CdZnSn2O6 (No. 146), ordering with R3 symmetry, 23% of pairs unlike by GGA-PBE -> V/N 13.0 Å³ per atom
Pd2AgCu (No. 225) by GGA-PBEsol -> V/N 14.4 Å³ per atom
Sb2Se3 (No. 62), biaxial ε∥ = -1%, (100) plane by PET-OMAD-S+D3(BJ) (machine-learned potential) -> V/N 24.3 Å³ per atom [experiment: unstrained Sb2Se3 (Pnma): volume = 26.92 Å³/atom (diffraction)]
Tm2NiIn8 (P4/mmm) by GGA-PBE -> V/N 23.3 Å³ per atom
PtAu (No. 166) by GGA-PBE -> V/N 16.7 Å³ per atom
Sr2CP2Cl2 (No. 12), biaxial ε∥ = -3%, (001) plane by DFT-LDA -> V/N 24.6 Å³ per atom
SnGe4Si (No. 156), biaxial ε∥ = -2.25%, (11-20) plane by GGA-PBE -> V/N 24.4 Å³ per atom
TiReSe4 (No. 187), pressure: 1.5 GPa by PBE+D3(BJ) -> V/N 19.7 Å³ per atom